polar orthorhombic hafnia (Pca21, orthorhombic); AM05; cell volume per atom 11.0 Å3/atom; vs lab value: HfO2 (P21/c): volume 11.53 Å³/atom (diffraction)
TaSi3C2Ge2 (P3m1); DFT (LDA); cell volume per atom 14.5 Å3/atom
InGaSeTe (C2, monoclinic); MACE-MPA-0 (machine-learned potential); cell volume per atom 31.2 Å3/atom
Fe2PdPtNi4 (Pmm2, orthorhombic); PET-OMat-S (machine-learned potential); cell volume per atom 12.3 Å3/atom
TiSiC2 (P63mc), +2% biaxial strain in the (0001) plane; PET-OMAD-S (machine-learned potential); cell volume per atom 11.9 Å3/atom
Zr3NbTi4Si8 (Pmm2, orthorhombic), under biaxial strain of +1.6% in the (010) plane; PET-MAD-S 1.6 (machine-learned potential); cell volume per atom 16.5 Å3/atom
LuYN2 (P4/mmm, tetragonal); MACE-MPA-0 (machine-learned potential); cell volume per atom 14.1 Å3/atom
Ga2Al2PAs3 (P-4m2, tetragonal), under biaxial strain of -1% in the (001) plane; GFN1-xTB (tight binding); cell volume per atom 22.4 Å3/atom
ordered W0.375Mo0.625N (P-6m2, hexagonal); DFT-r2SCAN; cell volume per atom 10.1 Å3/atom
InGaAl2O6 (Cm); PBE+D3(BJ); cell volume per atom 10.8 Å3/atom
K2SbNbO6 (P4/mmm), at 15 GPa; PET-MAD-S 1.6+D3(BJ) (machine-learned potential); cell volume per atom 11.7 Å3/atom
TiTaWSi6 (P2, monoclinic); SevenNet-l3i5 (machine-learned potential); cell volume per atom 14.1 Å3/atom
TaPtSi2 (Pmn21); DFT-PBEsol; cell volume per atom 14.5 Å3/atom
Heusler Ni2MnSn (Fm-3m); PET-OMat-S (machine-learned potential); cell volume per atom 13.8 Å3/atom; vs lab value: volume 13.91 Å³/atom (diffraction)
CuCdInO3 (P3m1, trigonal), at 15 GPa; PET-MAD-S 1.6 (machine-learned potential); cell volume per atom 11.1 Å3/atom
ordered Mg0.5Zn0.5F2 (Cmmm, orthorhombic), uniaxial strain ∥ [010]: +1.6%; PET-MAD-S 1.6 (machine-learned potential); cell volume per atom 11.3 Å3/atom
ordered AgCl0.5I0.5 (R-3m, rhombohedral); DFT (LDA); cell volume per atom 22.5 Å3/atom
AuSbAsI (R3m); PET-MAD-S 1.6 (machine-learned potential); cell volume per atom 28.6 Å3/atom
W3ReS4Se4 (P3m1), +1% biaxial strain in the (0001) plane; PBE+D3(BJ); cell volume per atom 18.7 Å3/atom
lutetium tantalate (LuTaO4) (P-4m2, tetragonal); DFT-PBE; cell volume per atom 11.2 Å3/atom; vs lab value: LuTaO4 (P2/c): volume 11.92 Å³/atom (diffraction)
ZrSiS4 (R-3m, rhombohedral); DFT-r2SCAN; cell volume per atom 17.8 Å3/atom
W3SiC4 (P-43m, cubic); PET-OMat-S (machine-learned potential); cell volume per atom 12.4 Å3/atom
CaAlGe (P-6m2); DFT-r2SCAN; cell volume per atom 22.8 Å3/atom
NiAg2Al3 (P4/mmm, tetragonal), under biaxial strain of +0.75% in the (001) plane; PET-OMat-S (machine-learned potential); cell volume per atom 15.1 Å3/atom
ordered Ga0.6Al0.4P (R3m, rhombohedral); MACE-MPA-0+D3(BJ) (machine-learned potential); cell volume per atom 20.2 Å3/atom
ordered Mg2Si0.5Ge0.5 (P4/mmm, tetragonal), uniaxial strain ∥ [100]: +1.5%; PET-MAD-S 1.6+D3(BJ) (machine-learned potential); cell volume per atom 21.1 Å3/atom
SnGe3Si2N8 (Pm, monoclinic), under biaxial strain of +1.6% in the (001) plane; DFT-PBEsol; cell volume per atom 12.6 Å3/atom
Ga7P4As3 (R3m, rhombohedral); DFT-PBE; cell volume per atom 22.0 Å3/atom
Li2TaVO6 (P4/m, tetragonal); BLYP+U; cell volume per atom 11.0 Å3/atom
ferroelectric LN, uniaxial strain ∥ [11-20]: +0.8%; DFT-PBE; cell volume per atom 10.9 Å3/atom; vs lab value: unstrained LiNbO3 (R3c): volume 10.61 Å³/atom (293 K, diffraction)
Ru2PtNiSi4 (Pm, monoclinic); MACE-MPA-0 (machine-learned potential); cell volume per atom 13.8 Å3/atom
PdSn4 (Ccce); DFT-PBE; cell volume per atom 25.6 Å3/atom; vs lab value: volume 23.55 Å³/atom (diffraction)